Computed values

compound	symmetry	system	functional	remark	volume [Å³/atom]	measured
RuRhCo₈	P3m1, #156	under uniaxial strain of +2% in the [112̄0] direction	MACE-MPA-0 (machine-learned potential)	-	11.8	-
Ga4PBi2Sb	I-42m	at 0.5 GPa	GGA-PBE	-	29.2	-
MoN	P63/mmc	+1.6% uniaxial strain along [0001]	GGA-PBEsol	-	9.9	unstrained MoN (P63mc): volume = 10.01 Å³/atom (diffraction)
ordered In₀.₅Al₀.₅P₀.₅As₀.₅	Pmm2, #25	-0.75% isotropic strain within the (001) plane	PW91	-	24.5	-
WReS₂Se₂	P6̄m2, #187	-	PBE+D3(BJ)	-	18.8	-
InB₃P₄	P4̄3m, #215	under uniaxial strain of +0.8% in the [111] direction	CHGNet 0.3.0+D3(BJ) (machine-learned potential)	-	14.0	-
ScBiO₃	R3c, #161	-	GGA-PBE	-	14.1	ScBiO3 (C2): volume = 13.73 Å³/atom (diffraction)
SnWO5	Pm	-0.8% biaxial strain in the (001) plane	SevenNet-l3i5 (machine-learned potential)	-	14.1	-
MnTe	Cmcm	-	MACE-MPA-0 (machine-learned potential)	doubtful	23.9	MnTe (P63/mmc): volume = 25.08 Å³/atom (diffraction)
BaCaTi2O6	P4mm	-	rigid-ion Morse (force field)	doubtful	12.1	-
cubic CaZrO₃	Pm3̄m, #221	-	GGA-PBEsol	-	13.8	volume = 12.99 Å³/atom (diffraction)
wurtzite MgTe	P63mc	at 6 GPa	GGA-PBE	-	30.2	MgTe (P63mc) at ambient pressure: volume = 33.00 Å³/atom (diffraction)
AuTe₂I	Pmma, #51	+1.5% isotropic strain within the (010) plane	r²SCAN	-	32.6	unstrained AuTe2I (Pmma): volume = 30.24 Å³/atom (diffraction)
InGaAlP₃	P3m1, #156	-	DFT-LDA	-	21.5	-
HfSSe	P3m1, #156	-1% isotropic strain within the (0001) plane	PBE+D3(BJ)	-	22.5	-
Ruddlesden-Popper Ba₂SnO₄	-	-3.6% isotropic strain within the (001) plane	rigid-ion Morse (force field)	-	15.6	unstrained Ba2SnO4 (I4/mmm): volume = 16.17 Å³/atom (diffraction)
Ga₃PSb₂	I4̄m2, #119	-	revPBE	-	27.9	-
TiSiC₂	P6₃mc, #186	under uniaxial strain of -3% in the [11̄00] direction	SevenNet-l3i5 (machine-learned potential)	-	11.7	-
ordered Sn₀.₂Si₀.₈	R3m, #160	-1.2% isotropic strain within the (0001) plane	GGA-PBEsol	-	22.2	-
Sr₆Ru₂ZnO₁₂	C2/m, #12	-1.2% isotropic strain within the (001) plane	GGA-PBEsol	-	13.3	-
Ga₄Al₂P₅Sb	Cm, #8	-0.8% isotropic strain within the (010) plane	MACE-MPA-0 (machine-learned potential)	-	21.9	-
4H-SiC	P6₃mc, #186	+1.5% isotropic strain within the (0001) plane	revPBE	-	11.0	unstrained SiC (24-layer polytype, R3m): volume = 10.37 Å³/atom (diffraction)
PtNi3Si4	R3	-4.5% biaxial strain in the (0001) plane	PET-OMat-S (machine-learned potential)	-	12.0	-
LuS	P6₃/mmc, #194	-	r²SCAN+D3(BJ)	-	19.4	LuS (Fm-3m): volume = 19.12 Å³/atom (diffraction)
B2 ScAl	Pm-3m	-	DFT-LDA	-	18.1	-
ZrRuSi	P6̄2m, #189	at p = 12 GPa	MACE-MPA-0 (machine-learned potential)	-	15.4	ZrRuSi (P-62m) at ambient pressure: volume = 15.78 Å³/atom (diffraction)
SnBeTe₂	R3̄m, #166	at p = 3 GPa	PET-OMAD-S (machine-learned potential)	-	22.9	-
ordered Ge₀.₀₆₂₅Si₀.₉₃₇₅	P3m1, #156	-	Tersoff (force field)	-	20.2	-
CoCrGe2	P21	-1% uniaxial strain along [001]	GGA-PBE	-	13.0	-
ordered GeS₀.₄Se₀.₆	Immm, #71	-	MACE-MPA-0 (machine-learned potential)	-	21.8	-
ordered Mg₀.₂₅Zn₀.₇₅O	Cm, #8	-	r²SCAN	-	11.9	-
ordered MgS₀.₅Se₀.₅	P3m1, #156	-	MACE-MPA-0 (machine-learned potential)	-	25.2	-